First-principles data

[r2SCAN] Mg2Ag4Sn (Immm): partial DOS of Ag 4d states at E_F per eV and Ag atom = 0.037, partial DOS of Sn 5s states at E_F per eV and Sn atom = 0.058, partial DOS of Sn 5p states at E_F per eV and Sn atom = 0.58
[r2SCAN] Ru4MnTa3 (Pmmm): log-log slope of magnetic moment versus volume = 0.92, bulk modulus (K) = 246 GPa
[r2SCAN] Ni7HfAs2 (I4/mmm): net spin moment = 0.08 μB/atom
[r2SCAN+U] NiZnF4 (C2/c): mean net atomic charge of Zn from Bader analysis = 1.53 e, mean net atomic charge of Ni from Bader analysis = 1.51 e, mean net atomic charge of F from Bader analysis = -0.76 e
[r2SCAN] Cr2GaBiS6 (P21/m): magnitude of the Cr spin magnetic moment with spin-orbit coupling = 2.77 μB
[HSE06] P2TeS6 (R3): calculated energy gap = 1.99 eV
[r2SCAN] IrCaGe2 (Immm): R(450 nm) = 38 %, R(550 nm) = 44 %, R(633 nm) = 49 %, R(650 nm) = 50 %
[r2SCAN] Pd6FeSb (P4/mmm): partial DOS of Fe 3d states at E_F per eV and Fe atom = 0.40, partial DOS of Pd 4d states at E_F per eV and Pd atom = 0.31, partial DOS of Sb 5s states at E_F per eV and Sb atom = 0.028, partial DOS of Sb 5p states at E_F per eV and Sb atom = 0.34
[r2SCAN] Ir6MnW5 (Immm): largest spin magnetic moment in an atom-centered sphere = 3.41 μB
[r2SCAN] YAsSe (Pnma): imaginary part of the interband dielectric function at 0.5 eV = 16, imaginary part of the interband dielectric function at 0.75 eV = 20, imaginary part of the interband dielectric function at 1 eV = 14, imaginary part of the interband dielectric function at 1.25 eV = 16, imaginary part of the interband dielectric function at 1.5 eV = 16, imaginary part of the interband dielectric function at 2 eV = 17
[HSE06] Fe2Mo3O8 (Cmc21): maximum magnitude of the atomic-sphere moment μ(Fe) = 3.46 μB; vs experiment: Fe2Mo3O8 (P63mc): ordered moment = 4.6 μB (for Fe, 4.2 K, neutron powder diffraction)
[r2SCAN+rVV10] PuRbCl5 (C2/c): volume = 30.3 Å3/atom
[r2SCAN+U] MoNdBa2O6 (C2/m): single-crystal elastic constant C46 = 5.0 GPa
[r2SCAN+rVV10] YbFr2Br4 (I4/mmm): electron eff. mass (ab plane) = 0.33 mₑ, conduction-band effective mass along c = 0.34 mₑ
[HSE06] Mg(IO3)2·4H2O (P21/c): calculated smallest direct gap = 5.77 eV, calculated band gap with SOC = 5.61 eV, calculated E_g^dir (with SOC) = 5.69 eV
[r2SCAN+rVV10] Sr3Sb4 (Fdd2): ΔE_hull = 11 meV per atom, cohesive energy E_c = 3.44 eV per atom, theoretical density = 5.15 g cm⁻³, formation enthalpy with spin-orbit coupling = -1.016 eV per atom